First-principles data

We ran vdW-DF2 on GdRh2Si2 (I4/mmm) and found that its v<sub>L</sub> is 5.21 km s⁻¹, its shear sound velocity is 2.96 km s⁻¹ and its Debye temperature T<sub>D</sub> is 374 K.

When gallium antimonide is calculated with rev-vdW-DF2, the v<sub>L</sub> is 3.97 km s⁻¹, the shear sound velocity is 2.32 km s⁻¹ and the Debye temperature T<sub>D</sub> is 246 K. In the lab, it shows a longitudinal speed of sound of 4.26 km/s (298 K), a transverse speed of sound of 2.52 km/s and a Debye temperature of 265.5 K (sphalerite, from elastic constants, from elastic moduli, at 0 K).

When fcc cesium is calculated with PBEsol, the v<sub>L</sub> is 1.23 km s⁻¹, the shear sound velocity is 0.603 km s⁻¹ and the Debye temperature T<sub>D</sub> is 40.1 K. Measurements on Cs (Im-3m) find a longitudinal speed of sound of 1090 m/s (295 K) and a transverse speed of sound of 590 m/s (at 12 MHz). Measurements on Cs (phase not stated) find a Debye temperature of 38 K (limit as T approaches 0 K).

When rock-salt zirconium carbide is calculated with revPBE, the v<sub>L</sub> is 8.11 km s⁻¹, the shear sound velocity is 4.94 km s⁻¹ and the Debye temperature T<sub>D</sub> is 687 K. When it is measured, the longitudinal speed of sound is 8.24 km/s (298 K) and the Debye temperature is 700 K (from elastic constants, per gram-atom basis, average or preferred value).

We ran r2SCAN+D3 on rock-salt europium monoxide and found that its v<sub>L</sub> is 4.75 km s⁻¹, its shear sound velocity is 2.77 km s⁻¹ and its Debye temperature T<sub>D</sub> is 362 K. Measurements on it find a Debye temperature of 353 K.

When TiRh (P4/mmm) is calculated with AM05, the v<sub>L</sub> is 5.72 km s⁻¹, the shear sound velocity is 2.55 km s⁻¹ and the Debye temperature T<sub>D</sub> is 351 K. Measurements on TiRh (phase not stated) find a Debye temperature of 383 K (calorimetric).

We ran PBE+D3 on calcium oxide and found that its v<sub>L</sub> is 8.01 km s⁻¹, its shear sound velocity is 4.83 km s⁻¹ and its Debye temperature T<sub>D</sub> is 665 K. Measurements on it find a longitudinal speed of sound of 7.945 km/s (lime, polycrystal, 298 K, 98% dense, ultrasonic interferometry), a transverse speed of sound of 4.932 km/s (rock salt, 298 K, Hill average of single-crystal constants, ultrasonic pulse) and a Debye temperature of 674.9 K (rock salt, single crystal, 298 K, from elastic constants, Hill average from single-crystal constants).

We ran revPBE+D3 on gallium arsenide and found that its v<sub>L</sub> is 4.90 km s⁻¹, its shear sound velocity is 2.85 km s⁻¹ and its Debye temperature T<sub>D</sub> is 330 K. When it is measured, the longitudinal speed of sound is 5150 m/s, the transverse speed of sound is 3.35 km/s (300 K) and the Debye temperature is 346 K (zincblende, from elastic constants).

We ran vdW-DF2 on rutile SnO2 (P42/mnm) and found that its v<sub>L</sub> is 6.32 km s⁻¹, its shear sound velocity is 3.48 km s⁻¹ and its Debye temperature T<sub>D</sub> is 476 K. Experiment gives SnO2 (P42/mnm) a longitudinal speed of sound of 7.02 km/s (rutile), a transverse speed of sound of 3.809 km/s (single crystal, Voigt-Reuss-Hill average of ultrasonic elastic constants) and a Debye temperature of 563 K (rutile).

We ran PBE+D3 on alpha-gallium telluride and found that its v<sub>L</sub> is 2.93 km s⁻¹, its shear sound velocity is 1.72 km s⁻¹ and its Debye temperature T<sub>D</sub> is 175 K. Experimentally, GaTe (C2/m) has a Debye temperature of 158 K (monoclinic).

We ran RPBE on germanium and found that its v<sub>L</sub> is 4.80 km s⁻¹, its shear sound velocity is 2.99 km s⁻¹ and its Debye temperature T<sub>D</sub> is 336 K. In the lab, Ge (Fd-3m) shows a longitudinal speed of sound of 5400 m/s (low frequency), a transverse speed of sound of 3.1 km/s (293 K) and a Debye temperature of 374 K.

When gupeiite (triiron silicide) is calculated with BLYP, the v<sub>L</sub> is 6.42 km s⁻¹, the shear sound velocity is 3.23 km s⁻¹ and the Debye temperature T<sub>D</sub> is 470 K. Experiment gives it a Debye temperature of 477 K.

When ThCr2Si2-type BaPd<sub>2</sub>As<sub>2</sub> (I4/mmm) is calculated with PBE, the v<sub>L</sub> is 3.77 km s⁻¹, the shear sound velocity is 2.06 km s⁻¹ and the Debye temperature T<sub>D</sub> is 243 K. When BaPd2As2 (ThCr2Si2-type tetragonal, I4/mmm) is measured, the Debye temperature is 144 K (single crystal, calorimetric, specific heat).

We ran AM05 on chromium tetraphosphide (C2/c) and found that its v<sub>L</sub> is 8.39 km s⁻¹, its shear sound velocity is 5.20 km s⁻¹ and its Debye temperature T<sub>D</sub> is 692 K.

We ran vdW-DF-cx on Nb (Im-3m) and found that its v<sub>L</sub> is 5.00 km s⁻¹, its shear sound velocity is 1.75 km s⁻¹ and its Debye temperature T<sub>D</sub> is 219 K. In the lab, Nb (Im-3m) shows a longitudinal speed of sound of 5100 m/s (bcc, 293 K), a transverse speed of sound of 2.076 km/s (298 K, quasi-isotropic) and a Debye temperature of 281 K (bulk value, not surface).

We ran optB88-vdW on rock-salt silver bromide and found that its v<sub>L</sub> is 3.02 km s⁻¹, its shear sound velocity is 1.25 km s⁻¹ and its Debye temperature T<sub>D</sub> is 143 K. In the lab, it shows a longitudinal speed of sound of 3.06 km/s (low temperature, LA phonon velocity near zone centre) and a Debye temperature of 140 K (calorimetric, fit at T near theta/2).

We ran revPBE on sperrylite (platinum diarsenide) and found that its v<sub>L</sub> is 4.83 km s⁻¹, its shear sound velocity is 2.82 km s⁻¹ and its Debye temperature T<sub>D</sub> is 348 K. As measured, it has a Debye temperature of 325 K (approximate).

We ran rev-vdW-DF2 on iridium and found that its v<sub>L</sub> is 5.47 km s⁻¹, its shear sound velocity is 3.20 km s⁻¹ and its Debye temperature T<sub>D</sub> is 433 K. In the lab, it shows a longitudinal speed of sound of 5.38 km/s (298 K), a transverse speed of sound of 3050 m/s, or 3.05 km/s (fcc) and a Debye temperature of 425 K (fcc, 0 K).

We ran LDA on neodymium gallate (Pnma) and found that its v<sub>L</sub> is 6.33 km s⁻¹, its shear sound velocity is 3.35 km s⁻¹ and its Debye temperature T<sub>D</sub> is 497 K. Experimentally, it has a Debye temperature of 514.2 K (77 K, from elastic constants, ultrasonic elastic constants).

We ran PBE on iridium triantimonide (Im-3) and found that its v<sub>L</sub> is 4.45 km s⁻¹, its shear sound velocity is 2.58 km s⁻¹ and its Debye temperature T<sub>D</sub> is 288 K. In experiments on IrSb3 (Im-3), the longitudinal speed of sound is 4675 m/s (skutterudite, 298 K, ultrasonic), the transverse speed of sound is 2717 m/s (skutterudite, 298 K, ultrasonic) and the Debye temperature is 303 K (skutterudite).

When sodium iodide (Fm-3m) is calculated with r2SCAN, the v<sub>L</sub> is 2.87 km s⁻¹, the shear sound velocity is 1.66 km s⁻¹ and the Debye temperature T<sub>D</sub> is 169 K. When it is measured, the longitudinal speed of sound is 2.731 km/s (NaCl structure, polycrystal, derived from elastic constants and density, VRH average), the transverse speed of sound is 1.518 km/s (NaCl structure, polycrystal, derived from elastic constants and density, VRH average) and the Debye temperature is 164 K (rocksalt, calorimetric, low-temperature limit).

We ran r2SCAN+D3 on thiospinel CuRh<sub>2</sub>S<sub>4</sub> and found that its v<sub>L</sub> is 5.54 km s⁻¹, its shear sound velocity is 2.53 km s⁻¹ and its Debye temperature T<sub>D</sub> is 332 K.

We ran vdW-DF-cx on indium phosphide and found that its v<sub>L</sub> is 4.74 km s⁻¹, its shear sound velocity is 2.55 km s⁻¹ and its Debye temperature T<sub>D</sub> is 285 K. Experiment gives it a longitudinal speed of sound of 5.13 km/s (zincblende, 300 K), a transverse speed of sound of 3.1 km/s (zincblende, 300 K) and a Debye temperature of 321 K (zincblende, 300 K).

We ran rev-vdW-DF2 on half-Heusler LuPtBi and found that its v<sub>L</sub> is 3.40 km s⁻¹, its shear sound velocity is 1.77 km s⁻¹ and its Debye temperature T<sub>D</sub> is 203 K. Measurements on LuPtBi (F-43m) find a Debye temperature of 190 K (cubic half-Heusler, calorimetric, specific heat).